- monoclinic Ca3Sc8ThO16 (calcium scandium thorium oxide) (P21), NM calculation: DFT (r2SCAN) V/N 12 Å3/atom
- orthorhombic Zn2GaSbN4 (Pmn21): DFT (r2SCAN) V/N 12 Å3/atom
- cubic TiSb12O20 (I23): DFT (r2SCAN) V/N 15 Å3/atom
- trigonal Gd2RuO6 (gadolinium ruthenium oxide) (P-3): DFT (r2SCAN) V/N 12 Å3/atom
- tetragonal KPb7Mo8O32 (potassium lead molybdenum oxide) (P-4): hybrid DFT (HSE06) V/N 15 Å3/atom
- rhombohedral CaMg3Te4 (calcium magnesium telluride) (R-3m): DFT (r2SCAN) V/N 28 Å3/atom
- orthorhombic MgSiO3 (Pmma): DFT (r2SCAN) V/N 11 Å3/atom; vs experimental value: MgSiO3 (Pbca): volume = 10.39 Å³/atom (diffraction)
- rhombohedral Ba3(BO3)2 (R-3c): DFT (r2SCAN) V/N 16 Å3/atom
- Ti3V8CrB4C8 (Amm2): DFT (r2SCAN) V/N 9 Å3/atom
- rhombohedral TaNbSnC (tantalum niobium tin carbide) (R-3m): DFT (r2SCAN) V/N 16 Å3/atom
- hexagonal Th-Cu-Zn compound ThCu4Zn (P63mc): DFT (r2SCAN) V/N 15 Å3/atom
- Ti2TaC2Sb2 (R-3m): DFT (r2SCAN) V/N 17 Å3/atom
- triclinic GaCl2F (P-1): r²SCAN+rVV10 V/N 21 Å3/atom
- hexagonal LiCu3AlSbO6 (P6322): DFT (r2SCAN) V/N 11 Å3/atom
- monoclinic K2SbAs (P21/c): r²SCAN+rVV10 V/N 34 Å3/atom
- orthorhombic BaSiTeSe2 (Pnma): DFT (r2SCAN) V/N 30 Å3/atom
- InSbO2F4 (P21/c): r²SCAN+rVV10 V/N 13 Å3/atom
- orthorhombic BeAl2SnN4 (beryllium aluminum tin nitride) (Pmc21): HSEsol V/N 10 Å3/atom
- petzite Ag3AuTe2: r²SCAN+rVV10 V/N 23 Å3/atom; vs experimental value: volume = 23.37 Å³/atom (diffraction)
- RbK3Cu12Se8 (Pm): DFT (r2SCAN) V/N 20 Å3/atom
- ZrTi3O8 (C222): DFT (r2SCAN) V/N 12 Å3/atom
- Co3As (Fm-3m): DFT (r2SCAN) V/N 11 Å3/atom
- In5Bi2 (C2/m): r²SCAN+rVV10 V/N 28 Å3/atom
- dhcp Au: DFT (r2SCAN) V/N 18 Å3/atom; vs experimental value: Au (Fm-3m): volume = 16.96 Å³/atom (diffraction)
- orthorhombic Ta4Se9 (tantalum selenide) (Amm2): r²SCAN+rVV10 V/N 25 Å3/atom
- triclinic NbMo3Co4Si4 (niobium molybdenum cobalt silicide) (P1): DFT (r2SCAN) V/N 12 Å3/atom
- hexagonal HgWS2 (mercury tungsten sulfide) (P-6m2): DFT (r2SCAN) V/N 21 Å3/atom
- monoclinic Mg4RuO5 (magnesium ruthenium oxide) (C2/m): DFT (r2SCAN) V/N 9 Å3/atom
- Sc6Sn2O (P-3m1): DFT (r2SCAN) V/N 20 Å3/atom
- trigonal ZnB3N3Te (P-3): DFT (r2SCAN) V/N 15 Å3/atom
- SrZnMn(PO4)2 (P-1): r²SCAN+U V/N 12 Å3/atom
- CdZnGe2N4 (I-4): DFT (r2SCAN) V/N 12 Å3/atom